Simulation summary

Task: estimate the MACE-MPA-0 (machine-learned potential) result for B1 SrS (+1% [001] uniaxial strain, lateral dimensions fixed).
Answer: strain energy 0.894 meV atom⁻¹ and uniaxial normal stress (compression negative) 1.000 GPa

Task: estimate the PBEsol result for Ca3GeN [Pm-3m].
Answer: enthalpy of formation -0.80 eV/atom

Task: estimate the PBEsol result for NaCl-type LaSb.
Answer: VRH Poisson's ratio 0.271, longitudinal sound speed in the polycrystalline material 3.908 km s⁻¹, polycrystalline transverse sound velocity 2.190 km s⁻¹ and elastic-constant Debye temperature TD 225.0 K
Experimentally, it has a Debye temperature of 190 K (NaCl type, single crystal).

Q: What does r2SCAN give for B1 KH?
A: The theoretical band gap Eg is 3.90 eV.

Task: estimate the PBEsol result for AlB2-type ZrB2.
Answer: compression modulus 251 GPa
When it is measured, the bulk modulus is 240.1 GPa (single crystal, 300 K, rectangular parallelepiped resonance).

Task: estimate the LDA result for ZnBeS2 [P3m1] (+2% strain applied along the [0001] axis).
Answer: volume per atom 16.4 Å3/atom

Q: What does PBEsol give for InTe [Fm-3m] (-3% biaxial strain in the (111) plane, other dimensions held)?
A: The phonon-induced electrical resistivity parallel to the basal plane at 300 K is 13.31 μΩ·cm, the ρc (phonon-limited, 300 K) is 12.46 μΩ·cm, the electron-phonon coupling parameter is 0.520 and the electronic MFP λe (T = 300 K) is 8.806 nm.
As measured, unstrained InTe (cubic rocksalt, Fm-3m) has an electron–phonon coupling constant of 0.63 (by McMillan's formula, specific heat with McMillan formula).

Task: estimate the MACE-MPA-0 (machine-learned potential) result for ordered Sc0.5In0.5N [R-3m] ((10-10) biaxial strain, ε = +2.4%).
Answer: strain energy 12.26 meV atom⁻¹ and average in-plane stress (σxx + σyy)/2 (tensile > 0) 6.388 GPa